Computed values

| Compound | Symmetry | System | lab value | Theory | Remark | Result |
|---|---|---|---|---|---|---|
| (100)-oriented Ir1 O4 W1 surface | Cmmm | 9.9 Å thick layer | - | r²SCAN | - | workfunction 5.73 eV |
| (11-20)-oriented Na1 S2 Y1 surface | R-3m | 6.0 Å thick layer | Na1 S2 Y1 (R-3m): band gap 4.01 eV (doped, band edge in photoluminescence excitation) | optB88-vdW | - | computed electronic band gap 1.65 eV |
| Al1 Ga2 In3 S4 Te4 | Pm | neutral Ga<sub>S</sub> defect (site 2 of 4), 28-atom cell, chemical potentials of the pure elements | - | r²SCAN | - | defect formation energy 1.91 eV |
| As2 Ba1 Cr2 | I4/mmm | - | ordered moment 1.88 μB (ThCr2Si2 type tetragonal, for Cr, 2 K, powder neutron diffraction) | GGA-PBEsol | not the ground state | electronic density of states near the Fermi level (within about 0.2 eV) 0.784 states/eV per atom; spin polarization near the Fermi level -15.47 %; maximum local spin moment 2.000 μB |